First-principles data

| crystal | symmetry | functional | result | measured |
|---|---|---|---|---|
| Dy2AuAl6Si4 | R-3m | PBEsol, quasi-harmonic to first order | average αL (PBEsol, 300–1000 K) 10.7 10⁻⁶/K; direction-averaged linear CTE at 300 K from PBEsol 9.8 10⁻⁶/K; mode-averaged Grüneisen parameter at 300 K calculated with the PBEsol functional 1.36; PBEsol thermal pressure coefficient at 300 K 2.62 MPa/K | - |
| BaCaH3 | Pm-3m | DFT-r2SCAN | cell volume per atom 17.6 Å3/atom | - |
| RbKGe2I6 | P1 | DFT-HSE06 | calculated smallest direct gap 2.27 eV | - |
| PtBe4Al | F-43m | time-dependent r²SCAN | energy loss at the strongest EEL peak by time-dependent density functional theory 20.9 eV | - |
| NaCl-type lanthanum monoxide | - | linear response in PBEsol | electron-phonon coupling strength 0.57 | electron–phonon coupling constant 0.68 (polycrystal, by McMillan's formula, McMillan equation) |
| Pd5CdP | P4/mmm | DFT-r2SCAN | cell volume per atom 15.5 Å3/atom | - |
| CsRbPb2F6 | Amm2 | DFT-HSE06 | calculated energy band gap 4.62 eV | - |
| CaPbCl4 | P4/mmm | r²SCAN, of the electrons alone, at long wavelengths | Δn 0.008; index of refraction 1.912 | - |
| ZrTe2Br2 | C2/m | r²SCAN with spin-orbit coupling | VBM spin splitting (r2SCAN) 0.000 meV; Rashba spin-orbit coupling strength at the top of the valence band in r2SCAN 0.00 eV Å; CB-edge spin splitting Δc from r2SCAN 0.000 meV; αR (CBM, r2SCAN) 0.00 eV Å; valley splitting Δv of the valence band edge at the r²SCAN level 0.000 meV | - |
| RbAuBr4 (rubidium tetrabromoaurate(III)) | P21/c | r²SCAN+rVV10 | pressure coefficient of the mean refractive index 102.11 10⁻³ per GPa; maximum stress-optic coefficient 159.62 per TPa; max. AOFM for longitudinal acoustic waves 690.14 10⁻¹⁵ s³/kg; maximum Brillouin figure of merit n⁷p²/(ρv) 3664 10⁻⁹ m² s/kg | - |
| CaMgAu | Pnma | DFT-r2SCAN | minimum principal-axis plasma energy ħω_p,min 4.17 eV; flat-surface solar absorptance 29 %; plasmonic quality factor −ε1/ε2 at 633 nm 0.63; power reflection coefficient at 633 nm 69 %; luminous transmittance in daylight (10 nm film) 29 %; reflectance difference between polarizations at 633 nm 5 points | - |
| Sr2PI | R-3m | r²SCAN+rVV10 | theoretical density 4.05 g/cm3; formation energy ΔEcp relative to the most competing phases -75 meV per atom; E_coh per atom 3.90 eV/atom | - |